Computed values

Bi6WO12 in No. 148
functional: AM05
V/N: 15.1 Å3/atom

Ba2CN2Cl2 in No. 12
functional: HSE06 hybrid DFT
remark: doubtful
directional harmonic mean hole mass ⟨1/mh*⟩⁻¹: 5.744 m0

CsScS2 in No. 166
functional: vdW-DF2
formation energy per atom: -2.08 eV/atom

PtAg2CuAl4 in No. 156
functional: HSE06 hybrid DFT
softest optical mode frequency at q = 0 (negative if unstable): 27.26 cm^-1

MgCu2GeSe4 in No. 121, under uniaxial strain of +3% in the [001] direction, other dimensions fixed
functional: DFT (PBEsol)
remark: without LO-TO splitting
maximum zone-center phonon frequency (no LO-TO splitting): 279 cm^-1

Al3PAs2 in P63mc, -1% uniaxial strain along [1-100]
functional: r2SCAN meta-GGA
V/N: 21.9 Å3/atom

Zr3Hg in No. 223
functional: PET-OMAD-S (machine-learned potential)
speed of sound (longitudinal, polycrystalline): 4.399 km s⁻¹
transverse sound velocity vt of the polycrystalline aggregate: 2.407 km s⁻¹
Debye temperature ΘD from the average sound velocity: 289.8 K

β-cristobalite SiO2 in I-42d, +3% biaxial strain in the (110) plane
functional: GW (G0W0 from PBE)
calculated min. direct gap: 8.668 eV
experiment: unstrained SiO2 (P42/mnm): optical gap = 8.75 eV (single crystal, 290 K, optical absorption threshold)

SrRh4P3 in No. 123
functional: DFT (PBEsol)
formation energy per atom: -0.94 eV/atom

ZrPtNi4 in F-43m, at 5 GPa
functional: MACE-MPA-0 (machine-learned potential)
V/N: 12.9 Å3/atom

TiW3 in Immm
functional: r2SCAN meta-GGA
DOS within ~0.2 eV of EF: 0.720 states/eV per atom
⟨vF⟩: 4.495 10⁵ m/s

Zn5S2Te3 in No. 119
functional: MACE-MPA-0 (machine-learned potential)
softest optical mode frequency at q = 0 (negative if unstable): 39.80 cm^-1

SrRu2O6 in No. 162, ε_biax = -4.5% in the (0001) plane
functional: SCAN
calculated energy gap: 0.00 eV
experiment: unstrained SrRu2O6 (P-31m): band gap = 0.4 eV (single crystal, 10 K, Ru L3 RIXS)

Mg2YIr2 in No. 139
functional: MACE-MPA-0 (machine-learned potential)
remark: without LO-TO splitting
maximum zone-center phonon frequency (no LO-TO splitting): 345 cm^-1

Ru4As6BiP in No. 8
functional: r2SCAN meta-GGA
formation energy per atom: -0.36 eV/atom

Rb3AuI2 in Immm
functional: DFT (PBEsol)
formation energy per atom: -1.11 eV/atom